DFT results

Q: What does HSE06@PBE give for the (100) facet of ordered AlP0.6As0.4 in Imm2 (4.0 Å thick film)?
A: The electron affinity (EA) is 3.44 eV.

Q: What does PBEsol+D3(BJ) give for the (110) facet of 3C-SiC in F-43m (7.7 Å thick hydrogen-passivated film)?
A: The electron affinity (EA) is 3.15 eV.

Q: What does PBEsol give for the (010) facet of In3PAsSb in Cm (6.5 Å thick film)?
A: The electron affinity (EA) is 4.57 eV.

Task: estimate the LDA result for the (11-20) surface of Al2PAs in P3m1 (5.9 Å film).
Answer: electron affinity (EA) 4.71 eV

Task: estimate the PBE result for the (100) surface of GaAlN2 in Pmn21 (6.3 Å film).
Answer: electron affinity (EA) 3.64 eV

Task: estimate the PBE result for the (11-20) facet of In4AlP3As2 in R3m (8.2 Å thick film).
Answer: electron affinity (EA) 3.77 eV

In the lab, the (110) surface of InP (F-43m) shows an electron affinity of 4.4 eV ((110) face, derived from the photoelectric threshold).
Task: estimate the PBE result for the (110) facet of cubic InP in F-43m (10.4 Å thick film).
Answer: electron affinity (EA) 4.12 eV

Q: What does PBEsol give for the (100) facet of In2AlSb3 in I-4m2 (9.1 Å thick film)?
A: The electron affinity (EA) is 3.99 eV.

Task: estimate the r2SCAN+D3(BJ) result for the (010) facet of ordered Cd0.6Zn0.4S in Cm (4.0 Å thick film).
Answer: electron affinity (EA) 3.59 eV

Q: What does PBEsol give for the (001) facet of diamond cubic Si in Fd-3m (21.7 Å thick hydrogen-passivated film)?
A: The electron affinity (EA) is 4.08 eV.

Task: estimate the PBEsol result for the (100) facet of ordered In0.2Ga0.8As in I-4 (9.1 Å thick film).
Answer: electron affinity (EA) 4.15 eV

Q: What does PBE+D3(BJ) give for the (010) facet of ordered In0.6Ga0.4As in Cm (6.4 Å thick film)?
A: The electron affinity (EA) is 4.34 eV.